Computed values

crystal	space group	system	functional	remark	result	lab value
cadmium thiogallate (CdGa2S4)	Fd-3m	-	DFT (PBEsol)	-	hole effective mass (harmonic mean over directions) 0.675 m_0; modulus of rigidity (Hill average) 26.89 GPa; E_VRH 72.74 GPa; single-crystal elastic constant C11 96.54 GPa; single-crystal elastic constant C12 74.90 GPa	CdGa2S4 (I-4): hole mass 0.59 m_e (single crystal, 10 K, analysis of measured exciton spectra)
InGa3Al2N6	P3m1	biaxial ε_∥ = +1.5%, (0001) plane	PBE+D4	-	hole effective mass (harmonic mean over directions) 0.696 m_0	-
HfTiZr2O8	P-42m	+3% strain applied along the [001] axis	DFT (r2SCAN)	doubtful	hole effective mass (harmonic mean over directions) 2.916 m_0	-
CaAl2HfO6	P4/mmm	-	DFT (PBEsol)	-	hole effective mass (harmonic mean over directions) 0.802 m_0	-
Hf3SiO8	P2/m	under 10 GPa pressure	vdW-DF-C09	-	hole effective mass (harmonic mean over directions) 1.936 m_0	-
TiPt2S2Se4	-	sheet, +2% uniaxial strain along a shortest lattice vector, other dimensions held	GFN1-xTB (tight binding)	-	hole effective mass (harmonic mean over directions) 1.000 m_0; strain energy 1.871 meV per atom; σ_2D (uniaxial, tensile positive) 0.836 N/m	-
Mg5S3Se2	R3m	-	DFT-LDA	-	hole effective mass (harmonic mean over directions) 0.729 m_0	-
Sr2HfTiO6	Pmm2	+2.25% uniaxial strain along [100]	revPBE	doubtful	hole effective mass (harmonic mean over directions) 1.387 m_0	-
MgSn2O5	Cmcm	uniaxial strain ∥ [010]: +2%, transverse dimensions constant	DFT (PBE)	doubtful	hole effective mass (harmonic mean over directions) 1.686 m_0	-
CSi2O6	C2	-	revPBE	-	hole effective mass (harmonic mean over directions) 2.829 m_0	-
TaSbO5	Pmc21	-	DFT (PBEsol)	doubtful: the gap is so narrow that the bands may be inverted	hole effective mass (harmonic mean over directions) 2.167 m_0	-
HfO2	C2/m	-	DFT (r2SCAN)	doubtful	hole effective mass (harmonic mean over directions) 4.344 m_0	-